First-principles data

| formula | space group | theory | cell volume per atom [Å^3/atom] | experiment |
|---|---|---|---|---|
| MnTeSe4 | C2/m | r2SCAN+rVV10 | 24 | - |
| Cu2SnTe3 | Imm2 | r2SCAN+rVV10 | 28 | - |
| K3Sm2HoO6 | C2/m | r2SCAN | 17 | - |
| Tl3ErSb2S6 | C2/m | r2SCAN+rVV10 | 25 | - |
| Ag2AuSbTe4 | P2/m | r2SCAN+rVV10 | 26 | - |
| L12 LuPt3 | Pm-3m | r2SCAN | 17 | volume 16.33 Å³/atom (diffraction) |
| GdNi(SO4)(OH)3 | Pnma | r2SCAN+U | 10 | volume 10.25 Å³/atom (223 K, diffraction) |
| Sc3HfCo4 | Pmmm | r2SCAN | 16 | - |